Computed values

| Compound | Symmetry | System | Method | Remark | Result | expt. |
|---|---|---|---|---|---|---|
| orthorhombic CuHfKS<sub>3</sub> | Cmcm, #63 | antimony substituting for hafnium (Sb<sub>Hf</sub>), 1 in 6 | hybrid DFT (HSE06) | - | calculated widest band gap in the vicinity of the Fermi level 1.432 eV; calculated occupied-unoccupied gap 0.000 eV | undoped CuHfKS3 (Cmcm): band gap = 1.7 eV (powder, diffuse reflectance) |
| tetragonal CuIn<sub>2</sub>LiSe<sub>4</sub> | I-42m, #121 | neutral indium vacancy (V<sub>In</sub>), 32-atom cell | DFT-PBEsol | doubtful | net spin magnetization integrated over the cell 0.132 Bohr magnetons; largest single-site spin moment (m<sub>max</sub>) 0.014 Bohr magnetons | - |
| orthorhombic AgO<sub>7</sub>Se<sub>2</sub>Ta | Cmcm, #63 | - | r2SCAN+D3(BJ) | - | ΔE<sub>f</sub> -1.50 eV per atom | - |
| monoclinic C<sub>2</sub>N<sub>5</sub>Zr<sub>7</sub> | C2/m, #12 | neutral antisite nitrogen on the carbon sublattice (N<sub>C</sub>), 42-atom cell | GAM | - | density of states N(E) averaged over approximately E<sub>F</sub> ± 0.4 eV 0.298 states/eV per atom | - |